DFT results

Task: estimate the LDA result for the (001) surface of Nb [Im-3m] (4.9 Å film).
Answer: average DOS within approximately ±0.2 eV of the Fermi level 0.904 states/eV per atom

Q: What does PET-OMAD-S (machine-learned potential) give for orthorhombic Ge1 Sc1 Si1 V1(0 1 0) surface [No. 26] (film thickness 5.1 Å)?
A: The surface energy σ is 1.84 J/m^2.

Task: estimate the WC result for orthorhombic Ir1 Sn4(1 1 0) surface [No. 68] (film thickness 11.3 Å).
Answer: average DOS within approximately ±0.2 eV of the Fermi level 0.405 states/eV per atom

Q: What does GGA-PBE give for B11 TiCu?
A: The volume is 14.4 Å³ per atom.
When it is measured, the volume is 14.22 Å³/atom (diffraction).

Q: What does r²SCAN give for Th4As3P [Im-3m]?
A: The average DOS within approximately ±0.4 eV of the Fermi level is 0.688 states/eV per atom, the isotropic shear modulus μ (Hill approximation) is 36.79 GPa, the E_VRH is 98.66 GPa, the νH is 0.341, the polycrystalline longitudinal sound velocity is 3.850 km/s and the transverse elastic wave velocity in the polycrystal is 1.891 km/s.

Q: What does GGA-PBEsol give for the (100) surface of SnSiO4 [P-421m] (4.5 Å film)?
A: The calculated direct band gap is 2.608 eV.

Task: estimate the LDA result for a two-dimensional structure of monoclinic Hf1 S4 V1 [No. 10] (1 monolayer).
Answer: work function Φ 5.97 eV

Q: What does GGA-PBE give for Br incorporated on the S sublattice in orthorhombic Li2S (dilithium sulfide) [No. 71] (doped at 1 in 8, biaxially strained by +3.6% in the (110) plane) (remark: doubtful)?
A: The net μ_spin per cell is 0.186 μB and the largest local spin magnetic moment μ_spin is 0.002 μB.

Q: What does GGA-PBE give for tetragonal Ba1 Pt1 Si3(1 0 0) surface [No. 107] (film thickness 6.6 Å)?
A: The work function Φ is 3.62 eV.

Task: estimate the GGA-PBEsol result for Te incorporated on the Br sublattice in CsCl-type caesium bromide [No. 221] (substitution level 1/16).
Answer: net μ_spin per cell 1 μB and largest local spin magnetic moment μ_spin 0.331 μB

Q: What does LDA give for In2GaAlAs2N2 [Pm]?
A: The enthalpy of formation is -0.31 eV atom⁻¹.

Task: estimate the r²SCAN result for B incorporated on the N sublattice (next to 3 Ti and 3 Zr) in rhombohedral N2 Ti1 Zr1 [No. 166] (substitution level 1/16).
Answer: substitutional energy 2.51 eV

Q: What does r²SCAN give for orthorhombic S1 Se1 Sn1(1 1 0) surface [No. 74] (film thickness 5.4 Å)?
A: The calculated band gap Eg is 1.27 eV.
In experiments on S1 Se1 Sn1 (alloy, P-3m1), the band gap is 1.59 eV (nanostructure, diffuse reflectance).

Task: estimate the PBE+D3(BJ) result for Cl incorporated on the Se sublattice in trigonal Hf1 S3 Se1 Sn1 [No. 156] (substitution level 1/4).
Answer: unit cell dimension a 3.642 Å, unit-cell parameter c 11.71 Å, average bond length at the dopant site (3 nearest neighbors) 2.648 Å and ΔV/V (per-atom volumes) -1.027 %

Q: What does PBE+D3(BJ) give for Zn incorporated on the In sublattice in rhombohedral Al1 In1 S3 [No. 155] (substitution level 1/6)?
A: The largest local spin magnetic moment μ_spin is 0.125 μB.

Task: estimate the MACE-MPA-0+D3(BJ) (machine-learned potential) result for cubic perovskite caesium lead bromide.
Answer: volume 41.9 Å³ per atom
In the lab, CsPbBr3 (Pm-3m) shows a volume of 40.45 Å³/atom (diffraction).

Task: estimate the r²SCAN result for a neutral O vacancy in ThHf2O6 [P-31m] (27-atom cell).
Answer: mean outward relaxation of the nearest neighbours around the defect 0.018 Å and largest host-atom relaxation distance 0.075 Å

Q: What does PBEsol+D3 give for monoclinic Ge3 N8 Si2 Sn1 [No. 6]?
A: The electron effective mass is 0.32 mₑ.

Task: estimate the PBE+D3(BJ) result for As incorporated on the S sublattice (next to 3 Ta) in trigonal S2 Se2 Ta1 W1 [No. 156] (substitution level 1/8).
Answer: average DOS within approximately ±0.4 eV of the Fermi level 0.378 states/eV per atom

Q: What does r²SCAN give for Co3Cu3Al2 [R-3m]?
A: The average DOS within approximately ±0.2 eV of the Fermi level is 0.683 states/eV per atom, the spin polarization near EF is -51.13 % and the largest local spin magnetic moment μ_spin is 1.660 μB.

Task: estimate the LDA result for monoclinic Al9 Ir2(0 0 1) surface [No. 14] (film thickness 13.1 Å).
Answer: work function Φ 4.56 eV

Task: estimate the LDA result for zinc-blende aluminum monophosphide(1 1 0) surface (film thickness 15.5 Å) (remark: doubtful: it includes the strain energy of another functional's geometry).
Answer: surface energy σ 1.08 J/m^2

Q: What does GGA-PBEsol give for D022 TiAl3 [I4/mmm]?
A: The enthalpy of formation is -0.41 eV atom⁻¹.
Measurements on it find a formation enthalpy of -146.4 kJ/mol (DO22, 298 K).

Task: estimate the HSE result for a two-dimensional structure of trigonal As1 Cd2 I1 [No. 156] (1 monolayer).
Answer: calculated band gap Eg 1.07 eV

Q: What does GGA-PBE give for triclinic Ge2 S1 Se3 [No. 1]?
A: The calculated band gap Eg is 1.60 eV.

Q: What does GGA-PBEsol give for orthorhombic Hg2 K1(1 0 0) surface [No. 74] (film thickness 5.1 Å) (remark: doubtful)?
A: The average DOS within approximately ±0.2 eV of the Fermi level is 0.395 states/eV per atom.

Q: What does MACE-MPA-0 (machine-learned potential) give for a neutral vacant Sn site (site 2 of 2) in tetragonal Hg1 P6 Sn3 Zn2 [No. 115] (relative to the pure elements, supercell of 24 atoms)?
A: The E_form is 4.11 eV.

Task: estimate the GGA-PBEsol result for La incorporated on the Sr sublattice (12-fold site) in Ruddlesden–Popper Sr3Ti2O7 (substitution level 1/6) (remark: doubtful: it includes the strain energy of another functional's geometry).
Answer: substitutional energy -0.48 eV

Task: estimate the GGA-PBE result for orthorhombic As3 Fe2 Mn3 Ru1 [No. 38].
Answer: mean bond length at the Ru site for 4-fold coordination 2.432 Å

Q: What does GGA-PBE give for the (001) surface of HfTiSi4 [P2/c] (12.2 Å film)?
A: The surface energy σ is 1.76 J/m^2.

Q: What does LDA give for orthorhombic As2 Cr1 Mn1(0 1 0) surface [No. 26] (film thickness 6.1 Å)?
A: The work function Φ is 3.40 eV.

Q: What does MACE-MPA-0 (machine-learned potential) give for In3P2As [I-4m2]?
A: The isotropic shear modulus μ (Hill approximation) is 26.14 GPa, the E_VRH is 69.02 GPa, the elastic stiffness constant C11 is 105.0 GPa, the elastic stiffness constant C12 is 33.55 GPa, the elastic stiffness constant C13 is 52.77 GPa and the elastic stiffness constant C33 is 86.85 GPa.